Simulation summary

Task: estimate the r²SCAN+D4 result for orthorhombic W3Al2O12.
Answer: volume 15 Å³ per atom

In the lab, HfO2 (P21/c) shows a volume of 11.53 Å³/atom (diffraction).
Task: estimate the PBE+D3 result for monoclinic HfO2.
Answer: volume 12 Å³ per atom

In the lab, Ba4B11O20F (Cmc21) shows a volume of 12.04 Å³/atom (296 K, diffraction).
Task: estimate the DFT-r2SCAN result for Ba4B11O20F (Cmc21).
Answer: volume 12 Å³ per atom

Experimentally, PbCs4Br6 (R-3c) has a volume of 42.84 Å³/atom (diffraction).
Task: estimate the revPBE result for rhombohedral PbCs4Br6.
Answer: volume 50 Å³ per atom

When WCeO4Cl (Pc) is measured, the volume is 15.78 Å³/atom (298 K, diffraction).
Q: What does revPBE give for WCeO4Cl (Pc)?
A: The volume is 17 Å³ per atom.

Task: estimate the DFT-r2SCAN result for C14 Laves phase NbFe2 (P63/mmc).
Answer: volume 14 Å³ per atom

As measured, NiMnSb (F-43m) has a volume of 17.35 Å³/atom (diffraction).
Q: What does optB86b-vdW give for half-Heusler NiMnSb?
A: The volume is 17 Å³ per atom.

Measurements on CoS2 (Pa-3) find a volume of 14.16 Å³/atom (295 K, diffraction).
Q: What does r²SCAN+D3 give for CoS2 (cobalt sulfide) (Pa-3)?
A: The volume is 14 Å³ per atom.

Experimentally, NiPr (Cmcm) has a volume of 22.06 Å³/atom (diffraction).
Task: estimate the r²SCAN-L result for CrB-type NiPr.
Answer: volume 23 Å³ per atom

When As2S3 (P21/c) is measured, the volume is 23.38 Å³/atom (diffraction).
Task: estimate the r²SCANh result for orpiment (As2S3).
Answer: volume 26 Å³ per atom

Q: What does optB86b-vdW give for Ni3Si (Pm-3m)?
A: The volume is 11 Å³ per atom.

Measurements on Ni2SiO4 (Fd-3m) find a volume of 9.30 Å³/atom (296 K, diffraction).
Q: What does revPBE give for Ni2SiO4 (Fd-3m)?
A: The volume is 10 Å³ per atom.

Experimentally, ZrCl4 (P2/c) has a volume of 27.82 Å³/atom (diffraction).
Q: What does DFT-r2SCAN give for ZrCl4 (zirconium chloride) (P2/c)?
A: The volume is 29 Å³ per atom.

Q: What does revPBE+D3 give for CdEuGeSe4 (Ama2)?
A: The volume is 26 Å³ per atom.

Measurements on Dy2Ba3P4S16 (Pbcn) find a volume of 24.72 Å³/atom (293 K, diffraction).
Q: What does r²SCAN+D4 give for Dy2Ba3P4S16 (Pbcn)?
A: The volume is 25 Å³ per atom.

When WCaSr2O6 (P21/c) is measured, the volume is 13.84 Å³/atom (293 K, diffraction).
Q: What does DFT-PBE give for monoclinic WCaSr2O6?
A: The volume is 14 Å³ per atom.